Simulation summary

[HSE06 hybrid DFT] magnesium aluminum oxide [R3m], temperature: 300: lattice thermal conductivity in its best direction at 300 K by the Boltzmann equation in HSE06 = 25.88 W/(m K), mean lattice thermal conductivity with one isotope of each element at 300 K by the Boltzmann equation in HSE06 = 25.48 W/(m K), share of the heat-carrying phonons' scattering that is by four-phonon collisions at 300 K by the Boltzmann equation in HSE06 = 2.5 %, free path beyond which half of the heat is carried at 300 K by the Boltzmann equation in HSE06 = 93.1 nm, lattice thermal conductivity along a at 300 K by the Boltzmann equation in HSE06 = 24.98 W/(m K), lattice thermal conductivity along b at 300 K by the Boltzmann equation in HSE06 = 24.98 W/(m K) [measured: MgAl2O4 (spinel, Fd-3m): thermal conductivity 0.15 W/(cm K) (single crystal, 298 K)]
[r2SCAN meta-GGA] Ti2Re [P-3m1]: formation energy = -0.3 eV per atom
[an optimally tuned hybrid with spin-orbit coupling] ZnGaON [Pmc21]: calculated band gap = 2.2 eV
[r2SCAN+U] Li4Ni3Ti5O16 [Cm] (remark: the magnetic order is undecided): largest atomic moment = 1.65 μB, magnetisation = 0.17 T, lead of parallel spins over the best other order = -1 meV per magnetic atom
[r2SCAN meta-GGA] ScZr5N4 [C2/m]: formation energy = -1.6 eV per atom
[HSE06 hybrid DFT] holmium oxysulfide [P-3m1], temperature: 300: lattice thermal conductivity in its best direction at 300 K by the Boltzmann equation in HSE06 = 16.52 W/(m K), mean lattice thermal conductivity with one isotope of each element at 300 K by the Boltzmann equation in HSE06 = 14.69 W/(m K), share of the heat-carrying phonons' scattering that is by four-phonon collisions at 300 K by the Boltzmann equation in HSE06 = 4.4 %, free path beyond which half of the heat is carried at 300 K by the Boltzmann equation in HSE06 = 54.3 nm, lattice thermal conductivity along a at 300 K by the Boltzmann equation in HSE06 = 16.52 W/(m K), lattice thermal conductivity along b at 300 K by the Boltzmann equation in HSE06 = 16.52 W/(m K)
[r2SCAN meta-GGA] pyrochlore indium digermanate: shear modulus = 98 GPa, Young's modulus = 257 GPa
[r2SCAN meta-GGA] HfMn3 [P3m1]: share of sunlight that a flat surface absorbs = 44 %, transmittance of daylight through a film 10 nm thick = 22 %, plasmonic quality −ε1/ε2 at 300 nm = 0.165, reflectance at 300 nm = 48 %
[r2SCAN meta-GGA] L10 MnGa: volume = 14 Å³ per atom
[r2SCAN with independent particles and HSE06's gap, at 589 nm] double perovskite Ca2AlNbO6: birefringence at 589 nm, if that lies below the direct gap = 0.012, refractive index at 589 nm, if that lies below the direct gap = 2.08
[PBEsol, with the gap widened to HSE06's] BaSi7P10 [P1]: electronic permittivity with the gap widened to HSE06's = 10.1, static permittivity with the gap widened to HSE06's = 14.7
[r2SCAN meta-GGA] (10-14) CsK(ClO4)2 surface [R-3m]: surface energy = 0.1 J/m²
[the Bethe-Salpeter equation for an X-ray absorption spectrum (on r2SCAN's bands)] alpha-TiNBr [Pmmn]: cross-section at the first peak of the N K edge by the Bethe-Salpeter equation = 2.82 Mb
[r2SCAN meta-GGA] SrMgCu10 [Pmmm]: formation energy = 0.0 eV per atom
[Boltzmann equation in r2SCAN] TlY5Te5 [C2/m] (remark: without scattering by electrons; metallic, and in good metals electrons carry most of the heat; the lattice part leaves out scattering by electrons, so may be too high): ratio of the best direction's lattice thermal conductivity to the worst's at 300 K by the Boltzmann equation in r2SCAN = 2.08, lattice thermal conductivity in its worst direction at 300 K by the Boltzmann equation in r2SCAN = 3.94 W/(m K), mean lattice thermal conductivity at 300 K by the Boltzmann equation in r2SCAN = 5.52 W/(m K)
[r2SCAN+rVV10] Li2ZnSiSe4 [I-42m]: electrons' distance to the next band at their edge = 0.61 eV, holes' least distance to the next band, among the states near their edge = 0.40 eV, hole mass in the lightest direction = 0.79 mₑ, distance from the holes' edge to the other spin's = 0.00 eV, holes' distance to the next band at their edge = 0.43 eV
[r2SCAN meta-GGA] Y2ReO5 [P4/n]: calculated least direct gap = 1.18 eV
[r2SCAN meta-GGA] Zr2Co3Ge4 [Cmce]: mean ε2 of the transitions between bands from 800 to 2500 nm = 36.5, mean absorption of a small sphere in water from 700 to 1350 nm = 5.3 μm² per μm³, mean absorption of a small sphere in water from 400 to 700 nm = 12.3 μm² per μm³
[r2SCAN+rVV10] PrSmS3 [R-3]: density = 4.65 g/cm³, energy above competing phases = 102 meV/atom
[HSE06 hybrid DFT] ZnHfN2 [P3m1]: lattice thermal conductivity in its best direction at 300 K by the Boltzmann equation in HSE06 = 10.59 W/(m K)
[r2SCAN+rVV10] (100) MgBe2Te3 surface [Cmc21]: surface energy = 0.4 J/m²
[HSE06, with r2SCAN's spin-orbit correction] trechmannite (AgAsS2): calculated band gap in the photodiode = 2.15 eV
[r2SCAN+rVV10] AgSn2Se3 [C2/m]: formation energy = -0.4 eV per atom
[Boltzmann equation in r2SCAN] SrLaNiRuO6 [Pc]: share of the lattice thermal conductivity that is tunnelling between modes at 300 K by the Boltzmann equation in r2SCAN = 10.08 %, mean width of the phonons, as a share of their frequency, at 300 K by the Boltzmann equation in r2SCAN = 2.46 %
[r2SCAN meta-GGA] BeSiSb2 [I-42d]: formation energy = 0.0 eV per atom
[r2SCAN with independent particles and r2SCANh's gap, where absorption reaches 1 per μm] Ruddlesden–Popper Ba3Sn2O7, gap: own, wavelength: 589, thickness: 500 (remark: by direct transitions alone, 0.37 eV above the indirect gap): photon energy at which absorption reaches 1 per μm = 3.92 eV
[r2SCAN meta-GGA] Y3GaTe2 [Immm]: bulk modulus = 60 GPa
[r2SCAN meta-GGA] double perovskite bismuth nickel manganese oxide [P21/c]: density = 9.06 g/cm³, cohesive energy = 4.44 eV/atom
[r2SCAN meta-GGA] BaLaPb6 [P4/mmm]: formation energy = -0.5 eV per atom
[r2SCAN meta-GGA] CuS2 [Pa-3], (100) surface: work function = 5.3 eV
[r2SCAN meta-GGA] Ba2Cu2CoO2S2 [I4/mmm]: largest atomic moment = 2.38 μB, magnetisation = 0.00 T [measured: ordered moment 4.5 μB (for Co, 5 K, powder neutron diffraction)]
[r2SCAN meta-GGA] BiMg2VO6 [Pnma]: electronic permittivity by r2SCAN = 3.77